1. copper indium gallium oxide (Cu₂InGaO₄) (space group Imm2): DFT-PBEsol cell volume per atom 12.2 Å^3/atom
2. ScGaAl2O6 (space group Cm): DFT-PBEsol E_form -2.92 eV/atom
3. Ta2NbN3 (space group P-62m), at 8 GPa: DFT-r2SCAN Fermi-level density of states 0.100 states/eV per atom
4. AlB₅N₆ (space group Cm): rev-vdW-DF2 cell volume per atom 8.7 Å^3/atom
5. Li₂AsBiO₆ (space group R3): MACE-MPA-0 (machine-learned potential) cell volume per atom 11.4 Å^3/atom
6. NbMoS₃Se (space group P3m1), (10-10)-plane biaxial strain: +1.2%: rev-vdW-DF2 electronic DOS in a window of about ±0.2 eV centered on the Fermi energy 0.470 states/eV per atom, elastic strain energy 1.656 meV atom⁻¹, mean in-plane normal stress in the tension-positive convention 1.320 GPa
7. Ru₄GeSi₃ (space group R3), +2.4% [0001] uniaxial strain, lateral dimensions fixed: DFT-r2SCAN mean nearest-neighbour (NN) spacing 2.402 Å, minimum first-shell distance around Si 2.389 Å, maximum distance from Si to its first-shell neighbors 3.051 Å
8. strontium hafnium oxide (SrHfO₃) (space group Imma), (001)-plane biaxial strain: -3%: SCAN calculated lowest direct bandgap 4.383 eV [experiment: SrHfO3 (Pnma): band gap = 6.1 eV (film, spectroscopic ellipsometry)]
9. GaPO4 (space group I-4): DFT-PBEsol electron effective mass 0.56 m_0
10. scandium indium oxide (ScInO₃) (space group P6₃/mmc): PET-OMat-S+D3(BJ) (machine-learned potential) cell volume per atom 13.1 Å^3/atom
11. cesium sodium indium fluoride (Cs₂NaInF₆) (space group Fm-3m): PET-OMat-S (machine-learned potential) Hill-averaged shear modulus GH 16.95 GPa, isotropic Young's modulus in the Voigt–Reuss–Hill (VRH) scheme 43.37 GPa, elastic tensor component C11 50.47 GPa, elastic tensor component C12 23.87 GPa, elastic tensor component C44 19.94 GPa, ν_VRH 0.279
12. TiSiC₂ (space group P3m1), constrained to the ZrSiC₂ lattice: DFT-PBEsol electron effective mass 0.94 m_0
13. ThCr2Si2-type BaZn₂P₂: DFT-PBEsol cell parameter a 3.972 Å, unit-cell edge length c 13.03 Å, crystallographic density Dx 5.333 g cm⁻³, mean nearest-neighbour (NN) spacing 2.634 Å [experiment: a = 4.019, c = 13.228 Å (diffraction)]
14. Li2FeTe2 (space group P-4m2), +1% biaxial strain in the (001) plane: HSEsol (remark: not the ground state) max. atomic spin moment ms 3.593 μ_B
15. indium gallium aluminum oxide (In₂GaAlO₆) (space group Cm): DFT-PBEsol cell parameter a 12.27 Å, cell length b 3.200 Å, unit-cell edge length c 5.952 Å, crystallographic density Dx 6.042 g cm⁻³, mean nearest-neighbour (NN) spacing 1.916 Å, lattice parameter β (conventional cell) 96.65 degrees
16. Hf₂S₃Se (space group P3m1): PET-OMAD-S (machine-learned potential) (remark: doubtful: it includes the strain energy of another functional's geometry) E_form -1.53 eV/atom
17. hafnium tin oxide (HfSnO₄) (space group Cmmm), at 2.5 GPa: DFT-PBEsol cell volume per atom 12.2 Å^3/atom
18. FePtGe2 (space group P21), -1.2% biaxial strain in the (001) plane: DFT-r2SCAN magnetization M 0.00 μB/atom
19. rubidium tin oxide (Rb₂SnO₂) (space group P2₁2₁2₁), under biaxial strain of -1.5% in the (001) plane, other dimensions fixed: PBE0@PBE calculated electronic band gap 3.84 eV
20. TiMoTe4 (space group P21/m), +3% biaxial strain in the (001) plane: SCAN electronic DOS in a window of about ±0.4 eV centered on the Fermi energy 0.403 states/eV per atom
21. tin titanium selenide (SnTi₃Se₈) (space group P-4): DFT-PBEsol E_form -0.66 eV/atom
22. In₃GaTe₂Se₂ (space group P3m1): rSCAN (remark: doubtful: it includes the strain energy of another functional's geometry) E_form -0.51 eV/atom
23. rutile SnO₂: rigid-ion Morse (force field) (remark: without LO-TO splitting) highest phonon wavenumber at q = 0 (without LO–TO splitting) 857 cm⁻¹ [experiment: highest zone-centre phonon = 777 cm⁻¹ (rutile, single crystal, B2g mode)]
24. Hf-Nb compound HfNb₃ (space group P-6m2): RPBE E_form 0.28 eV/atom
25. C14 Laves phase BaMg₂: PBE+D3(BJ) (remark: doubtful: the cell isn't fully relaxed) E_form -0.14 eV/atom [experiment: formation enthalpy = -6.4 kJ/mol (Laves phase)]
26. zirconium titanium nitride (ZrTi₄N₅) (space group R-3m), (10-10)-plane biaxial strain: +1.6%: DFT-PBE cell parameter a 3.046 Å, unit-cell edge length c 38.05 Å, crystallographic density Dx 5.674 g cm⁻³, mean nearest-neighbour (NN) spacing 2.147 Å, minimum first-shell distance around Zr 2.265 Å, maximum distance from Zr to its first-shell neighbors 2.280 Å
27. Zr3Cu4Ge2 (space group P-62m), +1% uniaxial strain along [1-100]: DFT-PBEsol mean transverse strain ε_trans -0.301 %
28. palladium platinum nickel silicide (PdPtNi₂Si₄) (space group Pm): DFT-PBEsol cell volume per atom 13.4 Å^3/atom
29. AgMgBO₃ (space group P6₃/mmc): DFT (LDA) (remark: doubtful) direction-averaged hole mass mh (harmonic mean) 1.223 m_0
30. NbPtSe2Te2 (space group P2/m): DFT-PBE (remark: doubtful) cell parameter a 6.585 Å
31. Hf2ZrSiO8 (space group Pmm2): DFT-PBE E_form -2.92 eV/atom
32. Ni-Ru compound NiRu (space group Pmm2), constrained to the NiFe lattice: DFT-PBEsol electronic DOS in a window of about ±0.2 eV centered on the Fermi energy 1.129 states/eV per atom